DFT results

trigonal CaZn2AsSb(11-20) (P3m1, no. 156), slab thickness = 6.4 Å | r²SCAN | conduction band minimum below the vacuum level: 3.4 eV
LiI, (110) surface slab, ~11 Å thick, outermost I replaced by Cl | HSE06@PBE | conduction band minimum below the vacuum level: 1.6 eV
2H-MoTe2, freestanding sheet, number of layers: 3 | rev-vdW-DF2 | conduction band minimum below the vacuum level: 4.2 eV [experiment: MoTe2 (P63/mmc): electron affinity = 4.14 eV (film, 5.6 nm, UPS valence edge combined with the Tauc gap)]
tetragonal ordered ZnSe0.5Te0.25S0.25(1 0 0) (I-42m, no. 121), slab thickness = 11.4 Å | r²SCAN | conduction band minimum below the vacuum level: 3.8 eV